We ran r2SCAN on K3NbO8 in I-42m (remark: doubtful: it includes the strain energy of another functional's geometry) and found that its ΔHf is -1.57 eV/atom.
In experiments on BaSi2 (Pnma), the formation enthalpy is -140 kJ/mol (powder, Knudsen effusion vapour pressures). When SrSi2-type barium silicide is calculated with PBEsol, the ΔHf is -0.43 eV/atom.
We ran r2SCAN+rVV10 on PbGe3S4 in Pm and found that its ΔHf is -0.41 eV/atom.
When Al3V3N8 in Pm is calculated with SevenNet-l3i5 (machine-learned potential), the ΔHf is -0.89 eV/atom.
When ordered TlGaS0.25Se1.75 in P3m1 is calculated with r2SCAN+D4 (remark: doubtful: it includes the strain energy of another functional's geometry), the ΔHf is -0.43 eV/atom.
We ran PBE on ordered Sn0.25Si0.75O2 in C2 and found that its ΔHf is -2.41 eV/atom.
We ran LDA on ordered InGa0.5Al0.5O3 in R3 (remark: doubtful: it includes the strain energy of another functional's geometry) and found that its ΔHf is -2.24 eV/atom.
Measurements on HfO2 (P21/c) find a formation enthalpy of -1144.7 kJ/mol (monoclinic, 298 K). We ran LDA on baddeleyite-type hafnium dioxide (remark: doubtful: it includes the strain energy of another functional's geometry) and found that its ΔHf is -3.98 eV/atom.
We ran PBEsol on Bi3Y5 in P63/mcm and found that its ΔHf is -0.83 eV/atom.
We ran PBE+D3(BJ) on LuAsSe2Te2 in P-6m2 and found that its ΔHf is -0.53 eV/atom.
When Cu4FeCrGe2 in R-3m is calculated with PBE (remark: doubtful: it includes the strain energy of another functional's geometry), the ΔHf is 0.21 eV/atom.
When SbBiNAs in R3m is calculated with LDA, the ΔHf is 0.27 eV/atom.